Calculated properties

According to r2SCAN+U+rVV10, F₁₂NiTa₂ (P1̄, #2) (remark: without LO-TO splitting) has a maximum zone-center phonon frequency (no LO-TO splitting) of 738 cm-1.

According to r2SCAN+U, sodium tetrachlorocobaltate(II) (Na₂CoCl₄) (Pnma, #62) (remark: without LO-TO splitting) has a maximum zone-center phonon frequency (no LO-TO splitting) of 320 cm-1.

At the r2SCAN+rVV10 level, BaSn2S5 (Pccn) (remark: without LO-TO splitting) shows a maximum zone-center phonon frequency (no LO-TO splitting) of 355 cm-1.

At the r²SCAN level, half-Heusler BiNiY (F4̄3m, #216) (remark: without LO-TO splitting) shows a maximum zone-center phonon frequency (no LO-TO splitting) of 180 cm-1.

According to r²SCAN, CaF₄Zn (I4₁/amd, #141) (remark: without LO-TO splitting) has a maximum zone-center phonon frequency (no LO-TO splitting) of 555 cm-1. Experiment gives CaF4Zn (scheelite, I41/a) a highest zone-centre phonon of 474 cm⁻¹ (single crystal, 300 K, Raman scattering).

At the r²SCAN level, CdO₆Pb₂U (P2₁/c, #14) (remark: without LO-TO splitting) shows a maximum zone-center phonon frequency (no LO-TO splitting) of 695 cm-1.

At the r2SCAN+rVV10 level, Ti(IO3)4 (P-1) (remark: without LO-TO splitting) shows a maximum zone-center phonon frequency (no LO-TO splitting) of 867 cm-1.

At the r2SCAN+U level, Sr2FeO3F (P4/nmm) (remark: without LO-TO splitting) shows a maximum zone-center phonon frequency (no LO-TO splitting) of 625 cm-1.

At the r²SCAN level, AlF₇Na₂Zn weberite (remark: has imaginary modes; without LO-TO splitting) shows a maximum zone-center phonon frequency (no LO-TO splitting) of 644 cm-1.

According to r²SCAN, Y4Al2O9 (P21/c) (remark: without LO-TO splitting) has a maximum zone-center phonon frequency (no LO-TO splitting) of 910 cm-1.

At the r2SCAN+U level, O₅PSrV (C2/c, #15) (remark: without LO-TO splitting) shows a maximum zone-center phonon frequency (no LO-TO splitting) of 1064 cm-1.

At the r²SCAN level, Br₄Li₂Mg (Cmmm, #65) (remark: without LO-TO splitting) shows a maximum zone-center phonon frequency (no LO-TO splitting) of 339 cm-1.

At the r²SCAN level, BGe₃Nb₅ (P6₃/mcm, #193) (remark: without LO-TO splitting) shows a maximum zone-center phonon frequency (no LO-TO splitting) of 587 cm-1.

According to r²SCAN, LaPtGe (I41md) (remark: without LO-TO splitting) has a maximum zone-center phonon frequency (no LO-TO splitting) of 225 cm-1.

At the r2SCAN+rVV10 level, SnSrTe₂ (R3̄m, #166) (remark: without LO-TO splitting) shows a maximum zone-center phonon frequency (no LO-TO splitting) of 137 cm-1.

According to r²SCAN, Au3In (Pmmn) (remark: without LO-TO splitting) has a maximum zone-center phonon frequency (no LO-TO splitting) of 149 cm-1.

At the r²SCAN level, BiMnS₅Sr₂ (Cmc2₁, #36) (remark: without LO-TO splitting) shows a maximum zone-center phonon frequency (no LO-TO splitting) of 367 cm-1.

At the r2SCAN+U level, βI-lithium cobalt orthosilicate (remark: without LO-TO splitting) shows a maximum zone-center phonon frequency (no LO-TO splitting) of 1003 cm-1.

According to r2SCAN+rVV10, Mn2TeS6 (C2/m) (remark: without LO-TO splitting) has a maximum zone-center phonon frequency (no LO-TO splitting) of 366 cm-1.

At the r²SCAN level, iridium triantimonide (IrSb₃) (Im3̄, #204) (remark: without LO-TO splitting) shows a maximum zone-center phonon frequency (no LO-TO splitting) of 210 cm-1.

According to r2SCAN+rVV10, Sr6AsP3 (P21/c) (remark: has imaginary modes; without LO-TO splitting) has a maximum zone-center phonon frequency (no LO-TO splitting) of 278 cm-1.

At the r²SCAN level, S₆Sc₃Sn (R3̄, #148) (remark: without LO-TO splitting) shows a maximum zone-center phonon frequency (no LO-TO splitting) of 361 cm-1.

At the r²SCAN level, Cu₂Y (Imma, #74) (remark: without LO-TO splitting) shows a maximum zone-center phonon frequency (no LO-TO splitting) of 204 cm-1.

At the r²SCAN level, EuKS₄Si (P2₁, #4) (remark: without LO-TO splitting) shows a maximum zone-center phonon frequency (no LO-TO splitting) of 536 cm-1.